Computed values

| Compound | Symmetry | System | Functional | Remark | Result | experiment |
|---|---|---|---|---|---|---|
| Mg3ZnS4 | Cmmm | - | DFT-LDA | - | calculated lowest direct bandgap 1.239 eV | - |
| SrBr3 | P-1 | - | HSE | - | calculated lowest direct bandgap 2.701 eV | - |
| Sc2AlN3 | P-3m1 | -1.5% biaxial strain in the (0001) plane | GW (G0W0@HSE06) | - | calculated lowest direct bandgap 3.202 eV | - |
| Cu3O | P-31m | under 12 GPa pressure | HISS | doubtful | calculated lowest direct bandgap 1.316 eV | - |
| chalcopyrite-type zinc silicon phosphide | - | +1.6% [100] uniaxial strain | HSEsol | - | calculated lowest direct bandgap 1.810 eV; E(ε) − E(0) 1.600 meV per atom; uniaxial stress σ (positive in tension) 1.813 GPa | unstrained ZnSiP2 (I-42d): smallest direct gap 2.96 eV (300 K, electroreflectance) |
| BaSrTe2 | R-3m | +3% strain along [11-20], no Poisson relaxation | SG4 | - | calculated lowest direct bandgap 2.003 eV | - |
| ilmenite-type magnesium metagermanate | R-3 | +3% (10-10) biaxial strain | OFR2 | - | calculated lowest direct bandgap 3.706 eV | unstrained MgGeO3 (Pbca): optical gap 5.68 eV (polycrystal, 295 K, diffuse reflectance) |
| cubic boron arsenide | - | -1% [001] uniaxial strain | TASK | - | calculated lowest direct bandgap 3.341 eV | unstrained BAs (F-43m): smallest direct gap 4.12 eV (298 K, ellipsometry) |
| CaAl2Se4 | I422 | - | HSE | - | calculated lowest direct bandgap 3.840 eV | - |
| Tl3NbO4 | Imm2 | under 4 GPa pressure | HSE | - | calculated lowest direct bandgap 3.362 eV | - |
| B3PAsSb | P3m1 | under 8 GPa pressure | LAK | - | calculated lowest direct bandgap 2.069 eV | - |
| Zn5S2Se3 | I-4m2 | - | HISS | - | calculated lowest direct bandgap 3.174 eV | ZnS0.4Se0.6 (alloy, F-43m): band gap 2.83 eV (film, optical transmittance) |